DFT results

With r²SCAN, we obtain for Pt2B (space group Pnnm) a net magnetic moment μ of 0.00 μ_B/atom.
Calculations on GaN doped to 10^16.5 cm⁻³ with magnesium, grown at 1400 °C in 10^0 bar of hydrogen with the anion chemical potential a fraction 1 of the way from the anion-poor to the anion-rich limit, and subsequently annealed at 800 °C with our DFT code (r2SCAN) (remark: hydrogen from H2 or its compound with the anion, whichever gives it the lower chemical potential) yield a 300 K Fermi level of 0.230 eV.
Experimentally, RbGeBr3 (Pna21) has a volume of 34.80 Å³/atom (diffraction). Calculations on RbGeBr3 (space group R3m) with r2SCAN+rVV10 yield a volume of 33.7 Å^3/atom.
In the lab, BaCu2O2 (I41/amd) shows a volume of 16.48 Å³/atom (diffraction). Calculations on the barium copper oxide BaCu2O2 (space group I4_1/amd) with r²SCAN yield a volume of 16.5 Å^3/atom.
As measured, B1 Li1 O2 (P21/c) has a density of 2.18 g/cm³. Calculations on B1 Li1 O2 (space group Pna2_1) with r²SCAN yield a density ρ of 2.88 g/cm3, a signed distance to the hull of all other phases (positive above) of -27 meV atom⁻¹ and an atomisation energy per atom of 5.93 eV per atom.
Calculations on ZnAl2Se4 (space group I-4) with an optimally tuned hybrid (PBE-based) yield an optimally tuned short-range exact-exchange fraction of 37.1 % and a spatial spread of the Wannier orbital on which the hybrid functional is tuned of 2.44 Å².
With VASP (HSE06, coarse mesh), we obtain for GaInAs2 at a strain of +2% a bimolecular radiative recombination coefficient B of 0.411 10⁻¹⁰ cm³/s, a log10 of the direct hole Auger coefficient Cp of -27.69 cm⁶/s and a height of the lowest X or L valley of 0.652 eV.
Calculations on the cesium aluminum sulfide CsAlS2 (space group C2/c) with r2SCAN+rVV10 yield a net magnetic moment μ of 0.00 μ_B/atom.
Calculations on B1 Br1 O3 Pb2 (space group P321) with r2SCAN+rVV10 yield a volume of 20.3 Å^3/atom.
Measurements on TlGaS2 (monoclinic, C2/c) find a smallest direct gap of 2.62 eV (single crystal, low temperature, exciton peak plus estimated exciton binding energy, exciton absorption). With HSE06, we obtain for TlGaS2 (space group I4/mcm) a theoretical smallest valence-to-conduction band separation at the same k-point of 1.24 eV.
With r²SCAN, we obtain for NiRh3As2 (space group P-4m2) a density ρ of 10.31 g/cm3, a signed distance to the hull of all other phases (positive above) of 69 meV atom⁻¹, an atomisation energy per atom of 4.86 eV per atom and a Fermi-level density of states of 0.45 per eV per atom.
With VASP (r2SCAN), we obtain for Si:As ([As] = 1×10¹³ cm⁻³, strain ε = −0.3%) (remark: the next with an even envelope) an energy separation to the next level of 10.1 meV.